Calculated properties

We ran DFT-HSE06 on ordered In₀.₅Ga₀.₅P in #216 and found that its volume is 23.0 Å3/atom. We ran DFT-HSE06 on Pt₃MnO₈ in #10 and found that its volume is 10.2 Å3/atom. When orthorhombic BiSbSe₃ is calculated with r2SCAN+rVV10, the volume is 28.1 Å3/atom. When CuSi₂BS₆ in #122 is calculated with DFT-r2SCAN, the volume is 18.2 Å3/atom. We ran HSE06+D3 on SnCaCs₂F₆ in #225 and found that its volume is 19.6 Å3/atom. When Mg₃K₆H₄F₈ in #119 is calculated with DFT-r2SCAN, the volume is 14.6 Å3/atom. We ran r2SCAN+rVV10 on MoO₂F in #123 and found that its volume is 14.3 Å3/atom. We ran r2SCAN+rVV10 on Bi₃Ba in #221 and found that its volume is 33.3 Å3/atom. When LaAsS in #62 is calculated with r2SCANh, the volume is 24.0 Å3/atom. When AgGeS in #164 is calculated with HSEsol, the volume is 22.0 Å3/atom. When Cu(CO)(HF)(BF₄) in #11 is calculated with r2SCAN+U+rVV10, the volume is 12.1 Å3/atom. We ran r2SCAN+D4 on Zr₅N₄ in #164 and found that its volume is 13.4 Å3/atom. When V₂Ti₂CrO₈ in #7 is calculated with r2SCAN+U, the volume is 10.2 Å3/atom. When Nd(OH)3 in P63/m is calculated with r2SCAN+rVV10, the volume is 9.4 Å3/atom. We ran DFT-r2SCAN on NaPd3Hg5 in P6/mmm and found that its volume is 22.3 Å3/atom. When CrMn₂O₆ in #136 is calculated with r2SCAN+U, the volume is 9.3 Å3/atom. When Ir₃Mo₅ in #38 is calculated with DFT-r2SCAN, the volume is 15.0 Å3/atom. When Ca₆CBi₂ in #225 is calculated with r2SCANh, the volume is 28.8 Å3/atom. We ran r2SCAN+rVV10 on AlNaSi₅ in #36 and found that its volume is 20.1 Å3/atom. We ran DFT-r2SCAN on Sn₆TiO₈ in #14 and found that its volume is 17.5 Å3/atom. We ran DFT-r2SCAN on ordered Mg₀.₂Cd₀.₈Cu in #83 and found that its volume is 15.5 Å3/atom. We ran DFT-r2SCAN on InGaO3 in R3c and found that its volume is 11.0 Å3/atom. In experiments on InGaO3 (P63/mmc), the volume is 11.42 Å³/atom (diffraction). We ran r2SCAN+rVV10 on LaB in #166 and found that its volume is 19.9 Å3/atom. We ran DFT-r2SCAN on Co₄MnY in #187 and found that its volume is 14.3 Å3/atom.